First-principles data

[HSE12] orthorhombic Co4PtCu (Pmm2, orthorhombic) (remark: doubtful: the cell isn't fully relaxed): calculated band gap = 0.00 eV
[hybrid DFT (HSE06)] orthorhombic CsAuHgO2 (Cmme, orthorhombic): calculated band gap = 1.99 eV
[evGW0@r2SCAN] rhombohedral InGa3BP5 (R3m, rhombohedral), -2.25% (11-20) biaxial strain (remark: doubtful: the result may owe much to the strain of another method's geometry): calculated band gap = 0.85 eV
[DFT (PBEsol)] tetragonal TaPd7 (I4/mmm, tetragonal), (110) in-plane biaxial strain of +3%, no out-of-plane cell relaxation: calculated band gap = 0.00 eV
[HSE12s+SOC] tetragonal ordered Ba2.5Sr1.5CaZn (I4mm, tetragonal), I4mm ordering, 29% unlike pairs: calculated band gap = 0.00 eV
[r2SCAN+SOC] rhombohedral PtFe (R-3m, rhombohedral): calculated band gap = 0.00 eV [observed: PtFe (P4/mmm): band gap = 0 eV (metallic, no gap)]
[HSE06@PBE] monoclinic Ga2Al4P3As3 (Pm, monoclinic), (001) in-plane biaxial strain of -1.5%, no out-of-plane cell relaxation: calculated band gap = 1.83 eV
[OFR2] rhombohedral SnAu (R-3m, rhombohedral): calculated band gap = 0.00 eV [observed: SnAu (B8_1, P63/mmc): band gap = 0 eV (a metal, no gap)]
[hybrid DFT (HSE06)] triclinic V3Se4 (P-1, triclinic), uniaxial [100] strain of +2.25% (remark: doubtful): calculated band gap = 0.00 eV
[WC] beta-Bi2O3, uniaxial [110] strain of -0.5%: calculated band gap = 1.67 eV [observed: unstrained Bi2O3 (β, P-421c): band gap = 2.58 eV (indirect)]
[HSEsol] cubic CoAl2 (Fm-3m, cubic): calculated band gap = 0.00 eV
[hybrid DFT (HSE06)] delafossite LaCuO2 (R-3m), -3% biaxial strain in the (11-20) plane: calculated band gap = 3.63 eV
[hybrid DFT (HSE06)] orthorhombic InS (Pnnm, orthorhombic), uniaxial [100] strain of -1.5%: calculated band gap = 2.45 eV [observed: unstrained InS (orthorhombic, Pnnm): band gap = 1.9 eV]
[LAK] cubic SrGa6 (Pm-3m, cubic), with the lattice vectors of KGa6: calculated band gap = 0.00 eV
[r2SCANh] tetragonal LiHgPS4 (I-4, tetragonal): calculated band gap = 3.35 eV
[DFT (r2SCAN)] monoclinic NiTaNb2W4 (C2/m, monoclinic), (001) in-plane biaxial strain of -3%, no out-of-plane cell relaxation: calculated band gap = 0.00 eV
[OFR2] trigonal ZrNbInC (P-3m1, trigonal): calculated band gap = 0.00 eV
[GW (G0W0@HSE06)] tetragonal Cu2InBS4 (I-4, tetragonal): calculated band gap = 2.34 eV
[HSE03] rhombohedral In2S2Se (R-3m, rhombohedral): calculated band gap = 1.03 eV
[DFT (PBEsol)] monoclinic Pd6MnNiS8 (P2/m, monoclinic): calculated band gap = 0.00 eV
[BLYP] tetragonal FeCo2Ni (I4/mmm, tetragonal), with the lattice vectors of FePt2Ni: calculated band gap = 0.00 eV
[hybrid DFT (HSE06)] orthorhombic BeCu2PbSe4 (Ama2, orthorhombic), +1.5% shear deformation between [010] and [001]: calculated band gap = 0.00 eV
[AM05] In2AlAs3 (Imm2): calculated band gap = 0.40 eV
[r2SCAN+D3(BJ)] trigonal WTa2S2Se4 (P3m1, trigonal): calculated band gap = 0.00 eV
[HSE12] PdHgIn4 (P4/mmm): calculated band gap = 0.00 eV
[DD-PBE0] post-perovskite MgGeO3 (Cmcm), at 8 GPa: calculated band gap = 6.10 eV [observed: MgGeO3 (Pbca) at ambient pressure: optical gap = 5.68 eV (polycrystal, 295 K, diffuse reflectance)]
[HISS] monoclinic Nb2Mo5 (C2/m, monoclinic), +3% (001) biaxial strain: calculated band gap = 0.00 eV
[hybrid DFT (HSE06)] ScCuO3 (Pbcm), on the lattice of YCuO3: calculated band gap = 2.16 eV
[DFT (PBEsol)] orthorhombic TlInCdGeSe4 (I222, orthorhombic) (remark: doubtful: the gap is so narrow that the bands may be crossed or inverted): calculated band gap = 0.04 eV
[vdW-DF-C09] tetragonal Ba2IrCuO6 (I4/m, tetragonal): calculated band gap = 0.00 eV
[DFT (r2SCAN)] trigonal ordered Cd0.75Zn0.25S0.75Te0.25 (P3m1, trigonal), 4 GPa: calculated band gap = 0.22 eV
[HSEsol] Ba2Pt3CuSn4 (P-4m2), at 1.5 GPa: calculated band gap = 0.00 eV